Computed values

Crystal & Space group & System & Functional & Remark & Result & observed \\
\hline
tungstenite (tungsten disulfide) & P63/mmc & - & DFT-LDA & - & hole effective mass (harmonic mean over directions) 0.685 m0 & WS2 (single-layer 2H, P63/mmc): hole mass 0.45 m_e (monolayer, doped, 85 K, ARPES) \\
B2NP & P3m1 & - & r2SCAN meta-GGA & - & hole effective mass (harmonic mean over directions) 0.311 m0 & - \\
Mg4CdZnO6 & P-3m1 & - & DFT (PBE) & - & hole effective mass (harmonic mean over directions) 1.351 m0 & - \\
WMoSeTe2S & P3m1 & ε_biax = +1% in the (0001) plane & rev-vdW-DF2 & - & hole effective mass (harmonic mean over directions) 0.997 m0; energy difference ΔE with respect to the unstrained lattice 2.493 meV per atom; ⟨σ∥⟩ (tension positive) 1.875 GPa & - \\
Mg3Cd3Zn2O8 & Pmm2 & ε_biax = +1.5% in the (001) plane & r2SCAN meta-GGA & - & hole effective mass (harmonic mean over directions) 2.503 m0; energy difference ΔE with respect to the unstrained lattice 3.980 meV per atom; ⟨σ∥⟩ (tension positive) 4.040 GPa & - \\
Y3Sc2Al2N7 & R3m & - & r2SCAN meta-GGA & - & hole effective mass (harmonic mean over directions) 0.462 m0 & - \\
H2S (hydrogen sulfide) & P42nm & - & DFT-LDA & - & hole effective mass (harmonic mean over directions) 0.760 m0 & - \\
TaNb3N4 & C2 & +2.25% shear strain between [100] and [001] & DFT-LDA & doubtful: the k-points may have missed a band edge, or a crossing of bands & hole effective mass (harmonic mean over directions) 0.809 m0 & - \\
Ga2Al2SnO8 & C2/m & - & r2SCAN meta-GGA & doubtful & hole effective mass (harmonic mean over directions) 3.405 m0 & - \\
MgCdZn2O4 & P3m1 & +2% biaxial strain parallel to (11-20), zero out-of-plane strain & DFT (PBEsol) & - & hole effective mass (harmonic mean over directions) 0.545 m0; energy difference ΔE with respect to the unstrained lattice 8.383 meV per atom; ⟨σ∥⟩ (tension positive) 5.233 GPa & - \\
Pb4Zn2SeTe5 & Pm & - & GLLB-SC & doubtful & hole effective mass (harmonic mean over directions) 0.576 m0 & - \\
Al3SbAs2 & P3m1 & - & DFT-LDA & - & hole effective mass (harmonic mean over directions) 0.207 m0 & - \\
MnCl3 (manganese(III) chloride) & R3 & - & DFT-LDA & doubtful: the gap is so narrow that the bands may be inverted & hole effective mass (harmonic mean over directions) 3.794 m0 & - \\
ZnGeO2 & P4mm & - & DFT-LDA & doubtful & hole effective mass (harmonic mean over directions) 0.863 m0 & - \\
ZnBi2Te4 & - & 2D sheet, +3.6% in-plane biaxial strain & GLLB-SC & doubtful & hole effective mass (harmonic mean over directions) 0.723 m0 & - \\
InB5N6 & P-62m & - & GFN1-xTB (tight binding) & doubtful: it relaxed to a cell whose proportions differ from the given one's by over 8% & hole effective mass (harmonic mean over directions) 1.202 m0 & - \\
Ge2SiN4 & R3m & +1.5% biaxial strain parallel to (0001), zero out-of-plane strain & PBE+D3 & - & hole effective mass (harmonic mean over directions) 0.714 m0 & - \\
CdGa2PbO6 & R-3 & external pressure of 3 GPa & DFT (PBEsol) & - & hole effective mass (harmonic mean over directions) 2.191 m0 & - \\
CuSbTeSe & R3m & - & RPBE & doubtful: the gap is so narrow that the bands may be inverted & hole effective mass (harmonic mean over directions) 0.178 m0 & - \\
NaBaHfBiO6 & F-43m & -0.75% uniaxial strain along [110] & r2SCAN meta-GGA & doubtful & hole effective mass (harmonic mean over directions) 1.433 m0 & - \\
BiInSeTe2 & - & 2D sheet & DFT (PBE) & - & hole effective mass (harmonic mean over directions) 0.252 m0 & - \\
Ge4S2SeTe & Pm & ε_biax = +1% in the (001) plane & rev-vdW-DF2 & - & hole effective mass (harmonic mean over directions) 0.276 m0; ⟨σ∥⟩ (tension positive) 0.897 GPa & - \\
ordered HfS1.5Te0.5 & Ima2 & - & r2SCAN meta-GGA & doubtful: the gap is so narrow that the bands may be inverted & hole effective mass (harmonic mean over directions) 0.359 m0 & - \\
SrBa2F6 & P-3m1 & sheared by +2.25% between the [0001] and [11-20] axes & DFT (PBEsol) & doubtful & hole effective mass (harmonic mean over directions) 5.377 m0 & - \\